Simulation summary

A Mo substitutional on Nb in trigonal Nb1 S4 Sb1 [No. 156] (site fraction 1/4) was studied in r2SCAN+rVV10, where its average DOS within approximately ±0.4 eV of the Fermi level equals 0.436 states/eV per atom. Within SevenNet-l3i5 (machine-learned potential), a Pt substitutional on Cu (next to 4 Al and 4 Cu) in D03 Cu3Al (site fraction 1/24) is found to have a substitution energy E_sub of -1.1 eV. The (10-10) surface of PbSn2SSe2 [P-3m1] (14.5 Å film) was studied in PBEsol, where its conduction band minimum below the vacuum level equals 4.3 eV. Within PBE+D3(BJ), a neutral Si monovacancy in willemite-II trisilicon tetranitride [No. 220] (28-atom supercell, N-rich conditions) (remark: doubtful: it includes the strain energy of another functional's geometry) is found to have a defect formation enthalpy ΔHf of 7.5 eV. Within PBEsol, tetragonal Al1 Ga1 N2(100) [No. 115] (thickness t = 7.9 Å) is found to have a surface energy of 2.2 J m-2. trigonal Al1 N2 Sc1(11-20) [No. 156] (thickness t = 10.0 Å) was studied in revPBE (remark: doubtful: it includes the strain energy of another functional's geometry), where its surface energy equals 1.2 J m-2. orthorhombic La2 S3 Y1 [No. 71] was studied in PBE, where its average DOS within approximately ±0.4 eV of the Fermi level equals 0.532 states/eV per atom, its intraband plasma frequency ωp (isotropic average) equals 5.617 eV, its ⟨ρλ⟩ (orientational average) equals 11.39 10⁻¹⁶ Ω m² and its E_mix (ref. LaS and YS, both Fm-3m) equals 14.32 meV/atom. Within r2SCAN+D3(BJ), cubic BAs [F-43m] is found to have a bulk elastic modulus of 146 GPa. Experiment gives it a bulk modulus of 148 GPa (zinc blende). Within HSE06@PBE, monoclinic Br1 I1 Nb1 O1 [No. 5] is found to have a calculated Eg of 1.6 eV. Within r2SCANh, a Pb substitutional on Cr in monoclinic Cr1 Li1 S2 [No. 12] (site fraction 1/8) (remark: doubtful: the moment doesn't fit the electron count, so bands are partly filled on this k-mesh) is found to have a calculated max. energy gap near EF of 0.352 eV, a calculated HOMO-LUMO energy gap ΔEHL of 0.000 eV, a total spin magnetic moment of the cell of 3 μB and a largest on-site spin moment of 2.967 μB. Within SevenNet-0 (machine-learned potential), AgCuCl2 [P3m1] is found to have a modulus of rigidity (Hill average) of 7.02 GPa, a VRH-averaged elastic modulus E of 19.97 GPa, an elastic stiffness coefficient c11 of 47.60 GPa, an elastic stiffness coefficient c12 of 34.23 GPa, an elastic stiffness coefficient c13 of 39.38 GPa and an elastic stiffness coefficient c33 of 76.87 GPa. Neutral interstitial H in hcp copper (36-atom supercell, referenced to the pure elements) was studied in PET-MAD-S 1.6 (machine-learned potential), where its defect formation enthalpy ΔHf equals 0.4 eV. monoclinic Fe1 Mo1 Si2(100) [No. 4] (thickness t = 14.0 Å) was studied in PBEsol, where its magnetic moment equals 0.2 μB per atom. rhombohedral Al2 C1 S1 [No. 160] was studied in PET-MAD-S 1.6 (machine-learned potential), where its lowest optical phonon frequency at Γ (imaginary shown as negative) equals 152.3 cm⁻¹. rhombohedral Mo4 Ta1(0001) [No. 166] (thickness t = 13.7 Å) was studied in PBEsol, where its work function φ equals 4.1 eV. Within PBE, a S substitutional on P in tetragonal As1 Ba1 Ca2 P1 [No. 99] (site fraction 1/6) (remark: doubtful) is found to have a substitution energy E_sub of -0.9 eV.